First-principles data

Q: What does DFT (PBEsol) give for a (10-10) film of WCr2 (about 8 Å thick)?
A: The E_vac − EF is 4.59 eV.

Task: estimate the r2SCAN+D3(BJ) result for nitrogen replacing tellurium (N(Te)) in V2Te [#129] (sublattice concentration 1/8).
Answer: near-Fermi-level density of states (DOS, window half-width ≈ 0.4 eV) 0.737 states/eV per atom

Q: What does EAM (force field) give for FeCo4Pd3Pt2 [Pmmm]?
A: The bulk modulus is 202 GPa.

Task: estimate the HISS result for the (001) Zr2CoGe surface [#11] (slab thickness = 13.7 Å).
Answer: calculated band gap 0.00 eV

Task: estimate the DFT (r2SCAN) result for the (110) RuPtNi3Al5 surface [#99] (slab thickness = 8.4 Å).
Answer: surface energy γ 1.72 J/m²

Q: What does DFT (r2SCAN) give for the (110) surface of ScZr2Bi [Cmcm] (8.3 Å film)?
A: The E_vac − EF is 3.45 eV.

Q: What does MACE-MPA-0 (machine-learned potential) give for a neutral vacancy on the aluminum sublattice (VAl) (4-fold site) in CaCu2Al2 [#139] (30-atom supercell, elemental reference states)?
A: The defect formation enthalpy ΔHf is 1.47 eV.

Q: What does HSE12 give for a sheet of alpha-ZrI2 [P21/m] (4 layers)?
A: The ionisation energy is 4.42 eV.

Task: estimate the rMS-RPBEl result for the (010) Pt5Pd4 surface [#71] (slab thickness = 16.5 Å).
Answer: near-Fermi-level density of states (DOS, window half-width ≈ 0.2 eV) 1.945 states/eV per atom

Task: estimate the DFT (PBEsol) result for KLiZnTe2 [I-4m2] (remark: doubtful).
Answer: harmonic average of the effective mass of holes over crystal directions 0.636 m0

Task: estimate the DFT (r2SCAN) result for HfCrN [#129].
Answer: near-Fermi-level density of states (DOS, window half-width ≈ 0.2 eV) 0.491 states/eV per atom

Q: What does PET-OMAD-S+D3(BJ) (machine-learned potential) give for Ge substituting for P (next to 3 Nb and 3 Ta) in Ta2Nb4As3P3 [C2] (1 in 9)?
A: The energy of substitution is 1.58 eV.

Task: estimate the DFT (PBEsol) result for Pt2Ni4Al5Ga [#44] (pair in the middle configuration).
Answer: near-Fermi-level density of states (DOS, window half-width ≈ 0.4 eV) 0.409 states/eV per atom and pair interaction energy (negative = attractive) 0.165 eV

Task: estimate the SOGGA result for ZrTe2 [P63mc].
Answer: near-Fermi-level density of states (DOS, window half-width ≈ 0.2 eV) 0.348 states/eV per atom

Q: What does DFT (PBEsol) give for Ga substituting for Pb in SrYPb6 [Fm-3m] (1 in 24)?
A: The energy of substitution is 0.16 eV.

Q: What does PBEsol+U give for lanthanum replacing scandium (LaSc) in ScAlO3 perovskite [#62] (sublattice concentration 1/8)?
A: The calculated width of the largest electronic gap close to EF is 4.430 eV and the calculated E_gap (HOMO-LUMO) is 4.430 eV.

Task: estimate the hybrid DFT (HSE06) result for the (001) scheelite YNbO4 surface (slab thickness = 8.2 Å).
Answer: nearest-neighbor distance averaged over all atoms 1.918 angstrom, distance between the top and bottom atomic planes of the slab 7.311 angstrom and shortest interatomic distance d_min 1.818 angstrom

Task: estimate the HSE12s result for Li14MnCuO9 [P3] (remark: doubtful: it includes the strain energy of another functional's geometry).
Answer: excess enthalpy over a mechanical mixture of P-3 Li14Mn2O9 and P-3 Li14Cu2O9 16.01 meV per atom

Q: What does DFT (r2SCAN) give for the (100) Mn2Ni4Zn3 surface [#12] (slab thickness = 11.2 Å) (remark: doubtful: it includes the strain energy of another functional's geometry)?
A: The surface energy γ is 1.81 J/m².

Task: estimate the DFT (LDA) result for the (101) surface of Li4SSe [P4/mmm] (6.7 Å film) (remark: doubtful: it includes the strain energy of another functional's geometry).
Answer: surface energy γ 0.41 J/m²

Task: estimate the DFT (LDA) result for a sheet of Hf2SnS6 [P-31m] (1 layer).
Answer: ionisation energy 6.76 eV

Q: What does hybrid DFT (HSE06) give for Hf2CS [#160]?
A: The bulk modulus is 186 GPa.

Q: What does DFT (r2SCAN) give for zinc replacing aluminum (ZnAl) (6-fold site) in a sheet of Al2S3 (sublattice concentration 1/8)?
A: The a is 3.579 angstrom, the lattice parameter b is 5.889 angstrom, the thickness excluding van der Waals radii is 7.219 angstrom, the average bond length at the dopant site (6 nearest neighbors) is 2.580 angstrom and the per-atom area change ΔA/A0 is -0.215 %.

Q: What does SevenNet-l3i5 (machine-learned potential) give for hexagonal LiO [P63/mmc]?
A: The atomic volume is 8.4 Å^3/atom.
As measured, LiO (P63/mmc) has a volume of 8.47 Å³/atom (diffraction).

Q: What does r2SCAN+SOC give for the (100) MgPtIn surface [#107] (slab thickness = 13.9 Å)?
A: The near-Fermi-level density of states (DOS, window half-width ≈ 0.2 eV) is 0.260 states/eV per atom.

Task: estimate the HSE06+D3 result for In2Ga2SSe3 [#6].
Answer: atomic volume 26.7 Å^3/atom

Task: estimate the AM05 result for a neutral vacancy on the bismuth sublattice (VBi) (site 1 of 2) in MnBi2GeS6 [#146] (30 atoms/cell) (remark: not the ground state; doubtful: the cells may differ in a second way, such as a distortion that only some of them made, so their differences needn't come from the stated change).
Answer: calculated E_gap (HOMO-LUMO) 0.107 eV

Task: estimate the AM05 result for Hf6TiMnPd4 [I4mm] (remark: not the ground state; doubtful: it includes the strain energy of another functional's geometry).
Answer: E_form -0.40 eV per atom

Task: estimate the hybrid DFT (HSE06) result for Y2NiPd7P4 [#12] (well-separated dopants).
Answer: near-Fermi-level density of states (DOS, window half-width ≈ 0.4 eV) 0.297 states/eV per atom

Q: What does DFT (LDA) give for a thin film exposing the (11-20) face of YbHg2 (with a thickness of about 10 Å)?
A: The E_vac − EF is 4.12 eV.

Task: estimate the hybrid DFT (HSE06) result for the neutral yttrium self-interstitial (Y(i)) in YNbSn [#129] (24 atoms/cell).
Answer: near-Fermi-level density of states (DOS, window half-width ≈ 0.4 eV) 0.517 states/eV per atom

Task: estimate the DFT (PBEsol) result for LaRh4Sn6 [I-42m].
Answer: min. optical phonon freq. at Γ (imag. as negative) 63.29 1/cm